Simulation summary

InAlAsSb (space group Pmm2, #25), on the lattice of GaAlAsSb; PBEsol; theoretical band gap: 0.43 eV
ReMoO5 (space group Cc, #9); PBE (remark: doubtful: the average over energy may be far from the value at the Fermi level itself, and can even change the other way); density of states within about 0.4 eV of the Fermi level: 0.364 states/eV per atom
M'-type LuTaO4, +1% biaxial strain in the (001) plane; PBEsol; volume: 12.0 Å³ per atom; vs observed: unstrained LuTaO4 (P2/c): volume = 11.92 Å³/atom (diffraction)
HfNi2Si2 (space group I4/mmm, #139); PBE; lattice constant a: 3.753 Å; lattice constant c: 9.688 Å; density: 8.570 g/cm³; mean distance to the nearest neighbour: 2.391 Å
HfSi3C2Ge2 (space group Pm, #6); SevenNet-l3i5 (machine-learned potential); formation energy: -0.01 eV per atom
gamma-CuI (space group F-43m), -1.5% biaxial strain in the (111) plane; GW (G0W0 from PBEsol); theoretical band gap: 2.17 eV; vs observed: unstrained CuI (F-43m): band gap = 2.95 eV (298 K)
SnSiGe2 (space group P3m1, #156), +2.4% uniaxial strain along [11-20]; r2SCAN; lowest optical phonon at the zone centre (negative if imaginary): 44.12 cm⁻¹
HfZr3O8 (space group P1), +1.5% uniaxial strain along [001]; PBE; energy relative to the unstrained cell: 1.684 meV/atom; uniaxial stress, positive in tension: 3.322 GPa
SnSi3C2Ge2 (space group Pmm2, #25), +0.8% biaxial strain in the (001) plane; r2SCAN (remark: doubtful); energy relative to the unstrained cell: 0.971 meV/atom
Pb3Se2Te (space group P-3m1, #164), +1.5% biaxial strain in the (0001) plane, other dimensions held; PW91; energy relative to the unstrained cell: 4.339 meV/atom; mean in-plane stress, positive in tension: 1.439 GPa
In6AlBN2P6 (space group Imm2), +2.25% uniaxial strain along [010], other dimensions held; PBE; mean distance to the nearest neighbour: 2.195 Å; shortest distance from N to its first shell of neighbours: 2.215 Å; longest distance from N to its first shell of neighbours: 2.263 Å
rock-salt ZrN (space group Fm-3m, #225), +1.5% biaxial strain in the (001) plane; RPBE (remark: without LO-TO splitting); highest zone-center phonon: 474 cm⁻¹
Ga2TeSe (space group P-6m2, #187); PBE+D3(BJ); elastic constant C33: 37.76 GPa; elastic constant C44: 9.69 GPa
PtSSe (space group P21/m, #11); LDA (remark: doubtful); density of states within about 0.2 eV of the Fermi level: 0.180 states/eV per atom
SrSn2As2 (space group R-3m, #166), +0.8% biaxial strain in the (0001) plane; revPBE+D3(BJ) (remark: without LO-TO splitting); highest zone-center phonon: 195 cm⁻¹
BeFeNi2 (space group P4/mmm, #123), +2.25% biaxial strain in the (001) plane; optB88-vdW; density of states within about 0.2 eV of the Fermi level: 0.566 states/eV per atom; spin polarisation near the Fermi level: -25.64 %; largest spin moment on one atom: 2.699 μB
α-BeO, +2.4% biaxial strain in the (10-10) plane; r2SCAN (remark: without LO-TO splitting); highest zone-center phonon: 868 cm⁻¹; vs observed: unstrained BeO (bromellite, P63mc): highest zone-centre phonon = 1097 cm⁻¹ (Raman)
BaAlGe (space group P-6m2, #187); PET-OMAD-S (machine-learned potential); volume: 27.5 Å³ per atom
HfNbVWO8 (space group Pmmm, #47); PBEsol; density of states within about 0.4 eV of the Fermi level: 0.517 states/eV per atom; spin polarisation near the Fermi level: 47.70 %; largest spin moment on one atom: 1.266 μB
HfZrO4 (space group R-3m, #166); PBEsol (remark: without LO-TO splitting); highest zone-center phonon: 589 cm⁻¹
HfZrNbN3 (space group Imm2, #44); PBE; density of states within about 0.2 eV of the Fermi level: 0.331 states/eV per atom
TaCoAgZn (space group P4mm, #99), at 8 GPa; PBE; theoretical band gap: 0.00 eV
ScBiMn2O6 (space group R3, #146), +2.4% uniaxial strain along [0001]; PBEsol; lattice constant a: 5.302 Å; lattice constant c: 14.16 Å; density: 6.643 g/cm³; mean distance to the nearest neighbour: 2.019 Å; shortest distance from Sc to its first shell of neighbours: 2.110 Å; longest distance from Sc to its first shell of neighbours: 2.169 Å
SrHfRu6Si4 (space group P6/mmm, #191); SevenNet-0 (machine-learned potential); formation energy: -0.51 eV per atom
Al2B3N3P2 (space group Cm, #8); LDA; hole mass (harmonic mean over directions): 0.449 m_e
Sc2CoAl3 (space group P63/mmc, #194); PBE; formation energy: -0.54 eV per atom
NiPd (space group R-3m, #166); r2SCAN; magnetic moment: 0.56 μB per atom
BAl3As4 (space group P-4m2, #115); GFN1-xTB (tight binding) (remark: without LO-TO splitting); highest zone-center phonon: 544 cm⁻¹
Ag3Cu3Sb2 (space group Pmm2, #25); PBE+SOC (remark: doubtful: it includes the strain energy of another functional's geometry); formation energy: 0.20 eV per atom
ZrMo2TiSi4 (space group Pmm2, #25); PBEsol; formation energy: -0.39 eV per atom
GeI2, sheet; HSE06; electron affinity: 3.43 eV
PbAl2HfO6 (space group P4/mmm, #123), at 2 GPa; r2SCAN; volume: 10.0 Å³ per atom